Simulation summary

hexagonal diamond Si
functional: DFT-LDA
volume: 20 Å³ per atom
experiment: Si (Fd-3m): volume = 20.02 Å³/atom (diffraction)

Ca1 Cu1 O1 S1 (Pmmm)
functional: MACE-MPA-0 (machine-learned potential)
volume: 17 Å³ per atom

Ag-Cu-Sn compound Ag2CuSn (Pm), under biaxial strain of +1.2% in the (001) plane
functional: r2SCAN meta-GGA
volume: 17 Å³ per atom

magnesium zinc tin oxide (MgZnSn4O10) (Amm2), under biaxial strain of -2% in the (001) plane
functional: rigid-ion Morse (force field)
volume: 13 Å³ per atom

Fe-Rh-Pt-Al compound FeRhPtAl (Pmmm), under 1.5 GPa pressure
functional: optB88-vdW
volume: 14 Å³ per atom

MgZnSi2O6 (C2/c)
functional: SevenNet-l3i5 (machine-learned potential)
volume: 11 Å³ per atom

PtMoS4 (P-6m2)
functional: rev-vdW-DF2
volume: 19 Å³ per atom

Cu2 In2 S3 Se1 (C2)
functional: PET-OMAD-S+D3(BJ) (machine-learned potential)
volume: 21 Å³ per atom